Task: estimate the r²SCAN+rVV10 result for monoclinic RuP<sub>4</sub>.
Answer: average volume per atom 15.4 Å3/atom
In the lab, RuP4 (P-1) shows a volume of 15.44 Å³/atom (diffraction).

Q: What does DFT-r2SCAN give for Zr4Ir2N (space group Fd-3m)?
A: The average volume per atom is 17.1 Å3/atom.

Q: What does DFT-r2SCAN give for BaCaO2 (space group Pnma)?
A: The average volume per atom is 17.6 Å3/atom.

Task: estimate the DFT-r2SCAN result for Ba<sub>8</sub>Nb<sub>7</sub>WO<sub>28</sub> (space group P1, triclinic).
Answer: average volume per atom 20.3 Å3/atom

Q: What does DFT-r2SCAN give for Sc<sub>2</sub>MnNi<sub>3</sub> (space group P6<sub>3</sub>/mmc, hexagonal)?
A: The average volume per atom is 14.2 Å3/atom.

Task: estimate the DFT-r2SCAN result for Ba<sub>3</sub>MoN<sub>4</sub> (space group Pbca, orthorhombic).
Answer: average volume per atom 21.5 Å3/atom

Task: estimate the r²SCAN+rVV10 result for ScTe<sub>2</sub> (space group Immm, orthorhombic).
Answer: average volume per atom 27.0 Å3/atom

Task: estimate the r²SCANh result for MgZn<sub>7</sub>In<sub>8</sub>Al<sub>8</sub>O<sub>32</sub> (space group Fmm2, orthorhombic).
Answer: average volume per atom 11.4 Å3/atom

Task: estimate the HSEsol result for MgV<sub>2</sub>O<sub>6</sub> (space group C2/m, monoclinic).
Answer: average volume per atom 12.8 Å3/atom
In the lab, it shows a volume of 11.28 Å³/atom (diffraction).

Q: What does DFT-r2SCAN give for ScAgAl<sub>5</sub> (space group P4/mmm, tetragonal)?
A: The average volume per atom is 17.8 Å3/atom.

Task: estimate the DFT-r2SCAN result for NiAl7W12O48 (space group P1).
Answer: average volume per atom 15.4 Å3/atom

Task: estimate the DFT-r2SCAN result for MgPtZn (space group Cmcm, orthorhombic).
Answer: average volume per atom 15.6 Å3/atom